Calculated properties

Experiment gives GeO2 (P42/mnm) a volume of 9.23 Å³/atom (diffraction). r²SCAN+U gives GeO2 (space group I4/m, tetragonal) a volume of 11 Å³/atom.

r2SCAN gives Si20C3 (space group Pm-3n, cubic) a density of 2.26 g/cm³, an energy above competing phases of 315 meV/atom and a cohesive energy of 4.82 eV/atom.

r2SCAN gives TiMoC2 (space group P21/c, monoclinic) a net moment of 0.0 μB/atom.

r²SCAN+rVV10 predicts that BiSnSe2 (space group R-3m, rhombohedral) has a spin polarisation of the current, negative for the minority spin of 0.00 %, a root-mean-square Fermi velocity of 9.40 10⁵ m/s, a lowest plasma frequency of any direction of 4.51 eV, a resistivity times mean free path of 13.2 10⁻¹⁶ Ω m², a resistivity times mean free path, along the best axis of 11.0 10⁻¹⁶ Ω m² and a resistivity times mean free path, along the worst axis of 21.9 10⁻¹⁶ Ω m².

r2SCAN gives Sc2Pt6Zn11 (space group R-3m, rhombohedral) a net moment of 0.0 μB/atom.

TASK predicts that AlGeS (space group R-3m) has a calculated band gap of 1.1 eV.

r2SCAN gives Sc4Zr2Si3B3Se3 (space group P-62m) a volume of 16 Å³/atom.

HSE06 predicts that Be5Si2N6 (space group Cm, monoclinic) has a calculated least direct gap of 6.04 eV, a density of 3.07 g/cm³ and an energy above competing phases of 42 meV/atom.

r2SCAN predicts that K6MgCl8 (space group P63/mmc, hexagonal) has an electronic permittivity by r2SCAN of 2.20.

r2SCAN predicts that Cu5Zn4Al (space group P-3m1) has an energy of formation of -0.1 eV/atom.

r2SCAN predicts that the (01-12) surface plane of Ti3W4C7 (space group R-3m, rhombohedral) has a work function of 4.2 eV.

r2SCAN gives Tc2Os3C (space group P63/mmc, hexagonal) a depth of absorption at 30.4 nm by TDDFT of 21.0 nm, a depth of absorption at 58.4 nm by TDDFT of 3.9 nm, a reflectance at 30.4 nm by TDDFT of 0.72 % and a reflectance at 58.4 nm by TDDFT of 38.4 %.

r²SCAN+rVV10 predicts that Ni2RhIr2 (space group Cmcm, orthorhombic) has a volume of 13 Å³/atom.

PBEsol gives Mg3Ta5Au4 (space group P4/mmm, tetragonal) a shear modulus of 43 GPa and a Young's modulus of 117 GPa.

r2SCAN predicts that GaAlGeSiAs2 (space group P3m1, trigonal) has an energy of formation of -0.3 eV/atom.

r2SCAN gives Sc3Zr4Tc16Zn (space group P3m1, trigonal) a volume of 17 Å³/atom.